First-principles data

- Y3LuCo4 in Cm: r2SCAN cell parameter a 8.187 angstrom, unit-cell edge length b 7.683 angstrom, lattice constant c 5.406 angstrom, ρ_calc 7.146 g/cm3, avg. NN distance r_NN 2.517 angstrom, ∠(a, c) of the conventional cell 112.2 degrees
- Ti3Ge in No. 139: HSE06 calculated band gap 0.00 eV
- HfZrAg in P4/nmm: PBEsol B_0 111 GPa
- BiSc3Se6 in Pm: HSE06+D3(BJ) calculated band gap 1.75 eV
- ZrIr2Zn in No. 123, -0.75% biaxial strain in the (110) plane: vdW-DF3-opt1 electronic DOS in a window of about ±0.2 eV centered on the Fermi energy 0.223 states/eV per atom, average electron speed at the Fermi level 5.778 10⁵ m/s, E(ε) − E(0) 2.387 meV per atom, average in-plane stress (tensile positive) -3.182 GPa
- BaSr4N2Te2 in No. 12: PBEsol+D3 (remark: doubtful: it relaxed to a cell whose proportions differ from the given one's by over 8%) directionally averaged hole effective mass (harmonic mean) 1.346 mₑ
- Pt2AuAl in No. 123: MACE-MPA-0 (machine-learned potential) lowest optical phonon frequency at Γ (imaginary shown as negative) 68.31 cm⁻¹
- WRuNi2 in No. 119: r²SCAN+rVV10 electronic DOS in a window of about ±0.2 eV centered on the Fermi energy 0.785 states/eV per atom, average electron speed at the Fermi level 3.045 10⁵ m/s, direction-averaged ω_p 4.538 eV, intraband plasma frequency ω_p (E ∥ ab) 4.285 eV, c-axis Drude plasma frequency 5.006 eV, direction-averaged resistivity scaling figure of merit (ρ_0λ) 10.04 10⁻¹⁶ Ω m²
- MgAg2SnS4 in P-42m: PBEsol Debye temperature Θ_D from the average sound velocity 221.8 K
- GaAl2NP2 in No. 156: PET-OMAD-S (machine-learned potential) E_f -0.48 eV per atom
- Ba2AuO2Br in R-3m: MACE-MPA-0 (machine-learned potential) polycrystalline shear modulus in the Voigt-Reuss-Hill approximation 11.58 GPa, E_Hill 31.37 GPa, elastic constant C11 55.77 GPa, elastic constant C12 32.08 GPa, elastic constant C13 24.81 GPa, elastic constant C33 50.41 GPa
- Al3CoNi2 in No. 123: PET-OMat-S (machine-learned potential) cell volume per atom 11.9 A^3/atom
- AuAgCl6 in No. 149: MACE-MPA-0 (machine-learned potential) (remark: without LO-TO splitting) ω_max(Γ) 275 cm⁻¹
- Ca4ZnO5 in No. 79: HISS B_0 121 GPa
- MgBeSe2 in No. 122: PET-OMAD-S (machine-learned potential) B_0 59 GPa
- La2CoRh2Ni in C2/m, +1.6% uniaxial strain along [010]: MACE-MPA-0 (machine-learned potential) cell volume per atom 18.0 A^3/atom
- MgZn2O3 in I-4m2: HSE12s calculated minimum vertical band gap 3.579 eV [experimental value: MgZn2O3 (alloy, P63mc): band gap = 3.99 eV (film, optical transmission)]
- La3Ge in No. 221, on the lattice of La3Sn: r2SCAN electronic DOS in a window of about ±0.2 eV centered on the Fermi energy 1.297 states/eV per atom, direction-averaged ω_p 4.358 eV, direction-averaged resistivity scaling figure of merit (ρ_0λ) 10.90 10⁻¹⁶ Ω m²
- NiCo2Ga3 in No. 123: AM05 electronic DOS in a window of about ±0.2 eV centered on the Fermi energy 0.520 states/eV per atom
- HfZrS3Te in No. 156, +0.75% biaxial strain in the (0001) plane: rVV10 electronic DOS in a window of about ±0.2 eV centered on the Fermi energy 0.239 states/eV per atom, E(ε) − E(0) 0.936 meV per atom, average in-plane stress (tensile positive) 0.889 GPa
- MgSe in P42/mnm, +1.6% biaxial strain in the (100) plane, other dimensions held: r²SCAN+D3(BJ) lowest optical phonon frequency at Γ (imaginary shown as negative) 30.65 cm⁻¹, ε_∞ (isotropic average) 4.080, isotropically averaged refractive index n(λ → ∞) 2.020 [experimental value: unstrained MgSe (phase not stated): refractive index = 2.42 (at 589 nm); unstrained MgSe (rock salt, Fm-3m): electronic permittivity = 5.9]
- rhombohedral BN, at 3 GPa: r²SCAN+rVV10 (remark: doubtful: two programs disagree under rev-vdW-DF2) direction-averaged lattice contribution to the thermal conductivity at 300 K 339.4 W m⁻¹ K⁻¹, κ_L (⊥ c, 300 K) 497.4 W m⁻¹ K⁻¹ [experimental value: BN (P63/mmc) at ambient pressure: thermal conductivity = 390 W/(m K) (polycrystal, in the basal plane, 295 K, steady state); BN (zincblende, F-43m) at ambient pressure: thermal conductivity = 7.4 W/(cm K)]
- W2GaC in P63/mmc, at 1.5 GPa: MS-PBEl electronic DOS in a window of about ±0.2 eV centered on the Fermi energy 0.518 states/eV per atom
- ScAuS2 in No. 160: r²SCANh calculated band gap 1.50 eV
- MgCdHgMnO4 in No. 8: LDA (remark: not the ground state) electronic DOS in a window of about ±0.2 eV centered on the Fermi energy 0.190 states/eV per atom, spin polarization P close to the Fermi level 58.84 %, maximum spin magnetic moment on a single atom 4.352 μB
- Zn3PdAg in No. 15: PBEsol lowest optical phonon frequency at Γ (imaginary shown as negative) 48.05 cm⁻¹
- Ag2In2Zr2Te5Se in No. 6: r2SCAN ρ_calc 6.320 g/cm3, avg. NN distance r_NN 2.889 angstrom, cell parameter a 8.936 angstrom, unit-cell edge length b 4.142 angstrom, lattice constant c 9.994 angstrom, ∠(a, c) of the conventional cell 107.2 degrees
- TiZn5 in P2/m: PBEsol+DMFT largest long-lived d-shell local moment in the paramagnetic state 0.408 μB, max. instantaneous d moment 1.818 μB, quasiparticle mass enhancement 1.276
- CaYC4 in Cmmm: r2SCAN B_0 91 GPa
- Ti3LiAl2 in No. 65: PBEsol bulk resistivity at room temperature 30.6 μΩ·cm
- Al3BP4 in No. 25: PBEsol (remark: doubtful) ε_∞ (isotropic average) 9.354, isotropically averaged refractive index n(λ → ∞) 3.058
- MgIn2S4 in No. 82: PBEsol m_e* 0.22 mₑ